Simulation summary

We ran PBEsol on VTiO4 in P-421m (uniaxial strain ∥ [110]: +1%) and found that its computed band gap is 0.00 eV.

When B2 TiRu in Pm-3m is calculated with PBE, the volumetric mass density is 8.445 g/cm3, the average nearest-neighbour interatomic distance is 2.669 Å, the a-axis lattice constant is 3.082 Å and the mean distance between the titanium site and the 8 closest atoms is 2.669 Å. In the lab, it shows a = 3.06 Å.

We ran EAM (force field) on CoNi3Al4 in R-3m and found that its volume per atom is 11.4 Å^3/atom.

When rock-salt tin arsenide in Fm-3m is calculated with r2SCAN+D3(BJ), the volume per atom is 23.3 Å^3/atom.